GW (G0W0@PBE) gives open-framework Si (Si24) a calculated smallest direct gap of 1.081 eV. When Si (Cmcm) is measured, the smallest direct gap is 1.39 eV (powder, optical absorption edge).
DFT (LDA) gives chalcopyrite BeSnAs2 (+1% uniaxial deformation along [110], cell otherwise fixed) a calculated smallest direct gap of 0.714 eV.
vdW-DF-C09 predicts that 3C-AlN has a calculated smallest direct gap of 4.180 eV. When AlN (F-43m) is measured, the smallest direct gap is 5.93 eV (film, spectroscopic ellipsometry).
PBE0 predicts that CsBa2PI2 (space group P-6m2, #187) (at the lattice parameters of CsBa2PBr2) has a calculated smallest direct gap of 2.855 eV.